Task: estimate the rev-vdW-DF2 result for 1T-ZrTe2 (P-3m1) (+2.4% shear strain between [11-20] and [1-100]).
Answer: N(E) within ~0.2 eV of EF 0.338 states/eV per atom, mean carrier speed at the Fermi energy 4.800 10⁵ m/s, strain energy per atom 1.477 meV atom⁻¹ and shear stress 0.687 GPa

Task: estimate the DFT (r2SCAN) result for NiHf (Pm-3m) (in the unit cell of NiTi).
Answer: N(E) within ~0.2 eV of EF 0.750 states/eV per atom, mean carrier speed at the Fermi energy 5.732 10⁵ m/s and maximum spin magnetic moment on a single atom 0.000 μB

Task: estimate the r2SCAN+rVV10 result for PtCo3Al4 (P4/mmm).
Answer: N(E) within ~0.2 eV of EF 0.287 states/eV per atom

Q: What does hybrid DFT (HSE06) give for Co6SiSb (P4/mmm) (remark: doubtful)?
A: The N(E) within ~0.2 eV of EF is 0.269 states/eV per atom, the spin polarization ratio near the Fermi energy is 3.21 % and the maximum spin magnetic moment on a single atom is 1.991 μB.

Q: What does DFT (r2SCAN) give for TlCoF6 (R-3) (remark: doubtful: the average over energy may be far from the value at the Fermi level itself, and can even change the other way)?
A: The N(E) within ~0.2 eV of EF is 0.586 states/eV per atom.

Q: What does MS-PBEl give for CoNiCl6 (P-31m) (+3% [0001] uniaxial strain) (remark: doubtful: the average over energy may be far from the value at the Fermi level itself, and can even change the other way)?
A: The N(E) within ~0.2 eV of EF is 0.496 states/eV per atom.

Q: What does DFT (r2SCAN) give for MnNi7 (Im-3m) (in the unit cell of MnFe7)?
A: The N(E) within ~0.2 eV of EF is 1.215 states/eV per atom, the spin polarization ratio near the Fermi energy is -72.68 % and the maximum spin magnetic moment on a single atom is 3.848 μB.

Task: estimate the DFT (LDA) result for VGe (P213).
Answer: N(E) within ~0.2 eV of EF 0.528 states/eV per atom

Q: What does DFT (PBEsol) give for MgTi3Ni4 (R-3m)?
A: The N(E) within ~0.2 eV of EF is 0.962 states/eV per atom, the polycrystalline shear modulus in the Voigt-Reuss-Hill approximation is 54.46 GPa, the Young's modulus (Voigt–Reuss–Hill average) is 145.5 GPa, the C11 is 233.6 GPa, the C12 is 123.6 GPa and the C13 is 102.4 GPa.

Q: What does hybrid DFT (HSE06) give for TaCuGa2 (P4/mmm)?
A: The N(E) within ~0.2 eV of EF is 0.162 states/eV per atom and the mean carrier speed at the Fermi energy is 9.825 10⁵ m/s.

Task: estimate the DFT (r2SCAN) result for IrAgCu2Al4 (P3m1) (uniaxially strained by +1.6% along [0001], zero transverse strain).
Answer: N(E) within ~0.2 eV of EF 0.222 states/eV per atom, strain energy per atom 3.047 meV atom⁻¹ and uniaxial tensile stress (negative in compression) 3.921 GPa

Task: estimate the MVS result for ZrMnZn3Hg (R3m) (+2.4% [0001] uniaxial strain).
Answer: N(E) within ~0.2 eV of EF 0.597 states/eV per atom, spin polarization ratio near the Fermi energy -20.63 % and maximum spin magnetic moment on a single atom 3.768 μB

Q: What does DFT (PBEsol) give for La2AuCu (Pmc21)?
A: The N(E) within ~0.2 eV of EF is 0.783 states/eV per atom.

Task: estimate the rSCAN result for tungsten mononitride (WN) (P63/mmc).
Answer: N(E) within ~0.2 eV of EF 0.489 states/eV per atom

Q: What does DFT (PBEsol) give for Ti2Mn2VNiAl2 (P-4m2) (remark: doubtful)?
A: The N(E) within ~0.2 eV of EF is 0.921 states/eV per atom and the maximum spin magnetic moment on a single atom is 2.027 μB.

Task: estimate the LAK result for Zr5Cu3 (P4/mmm) (+0.5% biaxial strain in the (001) plane).
Answer: N(E) within ~0.2 eV of EF 0.827 states/eV per atom

Task: estimate the TM result for hcp cobalt.
Answer: N(E) within ~0.2 eV of EF 0.838 states/eV per atom, spin polarization ratio near the Fermi energy -65.84 % and maximum spin magnetic moment on a single atom 1.629 μB
Experimentally, it has an ordered moment of 1.71 μB (powder, for Co).

Task: estimate the DFT (r2SCAN) result for Ti3TaNb2GeSi2 (Amm2).
Answer: N(E) within ~0.2 eV of EF 0.739 states/eV per atom

Task: estimate the vdW-DF3-opt2 result for VZnGa2 (I-4m2) (uniaxially strained by +2.4% along [001], zero transverse strain).
Answer: N(E) within ~0.2 eV of EF 0.474 states/eV per atom, mean carrier speed at the Fermi energy 3.782 10⁵ m/s, strain energy per atom 5.196 meV atom⁻¹ and uniaxial tensile stress (negative in compression) 4.731 GPa

Q: What does DFT (LDA) give for germanium diselenide (GeSe2) (P-3m1)?
A: The N(E) within ~0.2 eV of EF is 0.343 states/eV per atom and the mean carrier speed at the Fermi energy is 3.017 10⁵ m/s.

Task: estimate the DFT (LDA) result for BaTiAs2 (P63/mmc) (in the unit cell of BaHfAs2).
Answer: N(E) within ~0.2 eV of EF 0.315 states/eV per atom

Task: estimate the OFR2 result for TaCu2 (Fd-3m) (+1.6% biaxial strain in the (110) plane).
Answer: N(E) within ~0.2 eV of EF 1.799 states/eV per atom

Task: estimate the hybrid DFT (HSE06) result for TaW2Sn (Ama2).
Answer: N(E) within ~0.2 eV of EF 0.343 states/eV per atom

Q: What does DFT (r2SCAN) give for Zr2Ni4GaSb (P-3m1) (+2% [1-100] uniaxial strain)?
A: The N(E) within ~0.2 eV of EF is 0.515 states/eV per atom, the strain energy per atom is 3.596 meV atom⁻¹ and the uniaxial tensile stress (negative in compression) is 3.747 GPa.

Q: What does DFT (PBEsol) give for HfSb (P63/mmc)?
A: The N(E) within ~0.2 eV of EF is 0.342 states/eV per atom.

Q: What does DFT (PBEsol) give for NbNiSi3 (Cmmm) (+1.6% [001] uniaxial strain)?
A: The N(E) within ~0.2 eV of EF is 0.489 states/eV per atom, the strain energy per atom is 2.164 meV atom⁻¹ and the uniaxial tensile stress (negative in compression) is 3.083 GPa.

Q: What does DFT (r2SCAN) give for Pt3NiZn (Cmcm) (ferromagnetic (001) planes stacked antiferromagnetically)?
A: The N(E) within ~0.2 eV of EF is 0.641 states/eV per atom, the maximum spin magnetic moment on a single atom is 0.925 μB and the energy with respect to the ferromagnetically initialized state is 37.22 meV per Ni atom.

Task: estimate the DFT (r2SCAN) result for MgScIr4 (F-43m) (-0.5% uniaxial strain along [111]).
Answer: N(E) within ~0.2 eV of EF 0.846 states/eV per atom, strain energy per atom 0.373 meV atom⁻¹ and uniaxial tensile stress (negative in compression) -1.470 GPa

Task: estimate the hybrid DFT (HSE06) result for Ca2Al3Ga5 (C222).
Answer: N(E) within ~0.2 eV of EF 0.202 states/eV per atom

Q: What does WC give for kotulskite (palladium monotelluride)?
A: The N(E) within ~0.2 eV of EF is 0.525 states/eV per atom and the mean carrier speed at the Fermi energy is 5.730 10⁵ m/s.

Task: estimate the LDA (VWN) result for Au2CuSn (P4/mmm).
Answer: N(E) within ~0.2 eV of EF 0.325 states/eV per atom and mean carrier speed at the Fermi energy 9.890 10⁵ m/s

Q: What does optB88-vdW give for NiCuAl4 (P3m1) (-2% isotropic strain within the (10-10) plane)?
A: The N(E) within ~0.2 eV of EF is 0.334 states/eV per atom.